Simulation summary

IrO2 (P42/mnm)
functional: r2SCAN
cell volume per atom: 11 Å3/atom
experiment: volume 10.68 Å³/atom (diffraction)

perovskite PrGaO$_3$
functional: r2SCAN
incompressibility: 183 GPa

NbRh$_4$Zn$_5$ (Cmmm)
functional: r2SCAN
enthalpy of formation: -0.5 eV/atom

FeB$_2$ (Pmma)
functional: r2SCAN
enthalpy of formation: -0.1 eV/atom